LDA gives Al₄GaN₅ (space group R3̄m) a calculated Eg (direct) of 3.939 eV.

Experimentally, GaTe0.5Se0.5 (alloy, monoclinic, C2/m) has a band gap of 1.8 eV (nanostructure, photoluminescence). HSE06@PBE predicts that Ga₂SeTe (space group R3m) (ε_biax = -1.2% in the (0001) plane) has a calculated Eg (direct) of 1.295 eV.

HSE06@PBE gives GeO₆Si₂ (space group C222) (at a pressure of 4 GPa) a calculated Eg (direct) of 6.623 eV.

r2SCAN gives Mg4SnSeTe4 (space group R3m) a calculated Eg (direct) of 1.557 eV.

PBE predicts that PbFCl-type BrFPb (using the PbFCl cell parameters) has a calculated Eg (direct) of 2.663 eV.

Measurements on BaSrTi2O6 (alloy, Pm-3m) find a smallest direct gap of 3.96 eV (film, optical transmittance). GLLB-SC gives BaSrTi2O6 (space group Fm-3m) (+1% uniaxial strain along [110]) a calculated Eg (direct) of 3.754 eV.

As measured, La2O3 (C-form, Ia-3) has an optical gap of 5.6 eV (film, onset of strong absorption, UV absorption edge). HSE06 predicts that hexagonal La₂O₃ (space group P3̄m1) (ε_biax = -3% in the (112̄0) plane) has a calculated Eg (direct) of 5.429 eV.

HSE06 gives Al₇GaP₈ (space group Pm) (+2% uniaxial deformation along [010]) a calculated Eg (direct) of 2.310 eV.

Measurements on MgO3Zn2 (alloy, P63mc) find a band gap of 3.99 eV (film, optical transmission). HSE06@PBE gives MgO₃Zn₂ (space group P3m1) (ε_biax = -1.5% in the (101̄0) plane) a calculated Eg (direct) of 2.999 eV.

GW (G0W0@PBE) predicts that CsF₆RbSn (space group P3m1) has a calculated Eg (direct) of 9.435 eV.

HSE06@PBE predicts that NbO₅Ta (space group P2/m) (ε_biax = +2.25% in the (001) plane) has a calculated Eg (direct) of 4.433 eV.

HSE06@PBE predicts that Ga₄SSe₃ (space group Cm) has a calculated Eg (direct) of 1.898 eV.

HSE06 predicts that GeSi (space group P3m1) (ε_biax = +2% in the (0001) plane) has a calculated Eg (direct) of 0.778 eV.

PBEsol+D3(BJ) gives Mg₂SSe (space group R3̄m) (ε_biax = -2.4% in the (112̄0) plane) a calculated Eg (direct) of 2.836 eV.

PBE0@PBE gives Ca₂H₄MgO₁₀P₂ (space group P1̄) (ε_biax = -1% in the (001) plane) a calculated Eg (direct) of 8.509 eV.

PBE gives AlGaO₆Sc₂ (space group Cm) a calculated Eg (direct) of 3.669 eV.